| Crystal | Space group | Case | Functional | Remark | Result | expt. |
|---|---|---|---|---|---|---|
| ordered Hf0.75Ti0.25Se2 | R-3m | neutral oxygen interstitial (O_i), supercell of 24 atoms | rev-vdW-DF2 | - | density of states N(E) averaged over approximately EF ± 0.4 eV 0.169 states/eV per atom | - |
| CeNaCs2Cl6 | Fm-3m | substitutional barium on the cesium site (Ba_Cs), on 1 of 8 sublattice sites | r2SCAN0 | doubtful | calculated widest DOS gap near the Fermi level EF 5.004 eV | CeNaCs2Cl6 (Fm-3m): optical gap = 3.52 eV (nanostructure, UV-vis absorption) |